Calculated properties

We ran DFT-LDA on LiZnSb (P4/nmm, tetragonal) (remark: doubtful) and found that its DOS within ~0.2 eV of EF is 0.084 states/eV per atom.

When Li2SrGa2 (I4/mmm, tetragonal) (+3% (001) biaxial strain) is calculated with DFT (PBEsol), the atomic volume is 22.3 Å³/atom.

When MgCd2ZnS4 (Pm, monoclinic) (+2.4% (001) biaxial strain) is calculated with r2SCAN+D4, the orientationally averaged effective hole mass (harmonic average) is 0.539 mₑ, the strain energy Es is 7.685 meV atom⁻¹ and the average in-plane normal stress (+ tensile, − compressive) is 2.235 GPa.

We ran DFT-LDA on an ultrathin sheet of SnSe (remark: doubtful: the k-points may have missed a band edge, or a crossing of bands) and found that its calculated band-gap energy is 0.73 eV.

When Sn3Ge2Si (Cm, monoclinic) (-2.4% strain applied along the [100] axis) is calculated with r2SCAN meta-GGA, the DOS within ~0.2 eV of EF is 0.041 states/eV per atom, the strain energy Es is 5.862 meV atom⁻¹ and the σ_uniaxial (tensile > 0) is -2.671 GPa.

When In4Al2P5Sb (Pm, monoclinic) (-4.5% strain applied along the [001] axis) is calculated with SCAN, the orientationally averaged effective hole mass (harmonic average) is 0.223 mₑ.

We ran PBE+D3 on Al4TeSe2S (P3m1, trigonal) and found that its electron effective mass m* is 0.57 mₑ.

When InGaP2 (P-4m2, tetragonal) (in the InGaAs2 lattice) is calculated with PET-MAD-S 1.6+D3(BJ) (machine-learned potential), the C44 is 46.68 GPa, the Voigt-Reuss-Hill Poisson ratio ν_VRH is 0.179, the longitudinal sound velocity vl (polycrystalline) is 4.837 km/s, the polycrystalline transverse sound velocity is 3.025 km/s and the elastic Debye temperature θD is 338.5 K.

We ran SevenNet-l3i5 (machine-learned potential) on TiNb2CN2 (P3m1) and found that its Voigt–Reuss–Hill shear modulus is 118.9 GPa, its VRH Young's modulus is 310.1 GPa, its C11 is 410.8 GPa, its C12 is 169.1 GPa, its C13 is 205.1 GPa and its C33 is 396.1 GPa.

When MoAl5 (P6322) is measured, the volume is 15.43 Å³/atom (diffraction). When MoAl5 (P6322) is calculated with DFT (PBEsol), the atomic volume is 15.1 Å³/atom.

We ran DFT (PBEsol) on Si3Ge5 (Pm) (+2% biaxial strain in the (010) plane) (remark: doubtful) and found that its strain energy Es is 9.256 meV atom⁻¹.

When InAlP2 (R3m) (-2% biaxial strain in the (0001) plane) is calculated with PET-OMat-S (machine-learned potential), the strain energy Es is 8.925 meV atom⁻¹ and the average in-plane normal stress (+ tensile, − compressive) is -3.133 GPa.

We ran DFT (PBE) on Pb2HfNbO6 (P4/mmm, tetragonal) and found that its atomic volume is 14.0 Å³/atom.

When Ba4HfZr3O12 (Im-3m, cubic) is calculated with DFT-LDA, the enthalpy of formation is -3.72 eV atom⁻¹.

When Zn2As2O7 (C2/m, monoclinic) is calculated with PBE+D3, the calculated band-gap energy is 2.20 eV.

In experiments on unstrained BN (P-6m2), the optical gap is 6.04 eV (deep-UV cryogenic micro-photoluminescence of the exciton). We ran GW (G₀W₀@PBE) on BN (P-6m2, hexagonal) (-0.8% (0001) biaxial strain) and found that its calculated band-gap energy is 6.01 eV.

When Ru2GeSi (P2_1, monoclinic) (external pressure of 4.5 GPa) is calculated with DFT (PBEsol), the atomic volume is 13.2 Å³/atom.

We ran DFT (PBEsol) on Hf2TiVO8 (C2/m, monoclinic) (-2.4% (001) biaxial strain) and found that its atomic volume is 11.0 Å³/atom.

When K2TaNbO6 (Amm2) (+1.5% biaxial strain in the (001) plane, other dimensions held) is calculated with DFT (PBEsol), the strain energy Es is 8.023 meV atom⁻¹ and the average in-plane normal stress (+ tensile, − compressive) is 6.850 GPa.

In experiments on Mn2Sb (P4/nmm), the saturation moment per atom is 0.624 μB. We ran DFT-LDA on Mn2Sb (P4/nmm, tetragonal) (remark: not the ground state) and found that its total magnetic moment per atom is 1.52 μ_B/atom.

We ran DFT (PBEsol) on CaMnSSe (Cm, monoclinic) (-0.8% strain applied along the [100] axis) and found that its largest local magnetic moment (spin contribution) is 4.141 μB, its strain energy Es is 0.382 meV atom⁻¹ and its σ_uniaxial (tensile > 0) is -0.657 GPa.

We ran DFT (PBE) on an ultrathin sheet of SnGeS2TeSe (+3% in-plane uniaxial strain perpendicular to the shortest lattice vector) and found that its DOS within ~0.2 eV of EF is 0.265 states/eV per atom, its strain energy Es is 5.919 meV atom⁻¹ and its in-plane uniaxial stress (+ tensile, − compressive) is 1.541 N/m.

We ran rev-vdW-DF2 on SnSi2CGe2 (P3m1, trigonal) (external pressure of 4 GPa) and found that its calculated band-gap energy is 0.00 eV.

When TiPtSe4 (P2/m, monoclinic) is calculated with PET-MAD-S 1.6 (machine-learned potential) (remark: doubtful: it includes the strain energy of another functional's geometry), the enthalpy of formation is -0.78 eV atom⁻¹.

We ran DFT (PBE) on paraelectric CsH2PO4 (+1.5% (001) biaxial strain) and found that its strain energy Es is 0.702 meV atom⁻¹ and its average in-plane normal stress (+ tensile, − compressive) is 0.680 GPa.

When InAlO3 (Imma) is calculated with MACE-MPA-0 (machine-learned potential), the atomic volume is 10.3 Å³/atom.

Experimentally, unstrained SiC (cubic, F-43m) has a smallest direct gap of 6.0 eV (300 K). We ran PBE0 on 3C-SiC (F-43m) (+1.5% biaxial strain in the (001) plane, other dimensions held) and found that its calculated smallest valence-to-conduction band gap at the same k-point is 6.381 eV.

We ran rVV10 on SnReS3Se (P3m1, trigonal) and found that its atomic volume is 22.1 Å³/atom.

We ran DFT-LDA on BaHfFe2Si2 (P4mm, tetragonal) (+1.6% (100) biaxial strain) and found that its DOS within ~0.2 eV of EF is 0.724 states/eV per atom, its strain energy Es is 4.046 meV atom⁻¹ and its average in-plane normal stress (+ tensile, − compressive) is 2.131 GPa.

We ran HSE06 hybrid DFT on a sheet of ZrSnSe3Te and found that its calculated band-gap energy is 0.00 eV.

When Ga5AlSb6 (P3m1, trigonal) is calculated with DFT (PBEsol), the enthalpy of formation is -0.11 eV atom⁻¹.

When Fe5Co2Pt2Ni (P4/mmm, tetragonal) is calculated with SevenNet-l3i5 (machine-learned potential) (remark: doubtful: it relaxed to a cell whose proportions differ from the given one's by over 8%; without LO-TO splitting), the highest Γ-point phonon frequency is 362 cm^-1.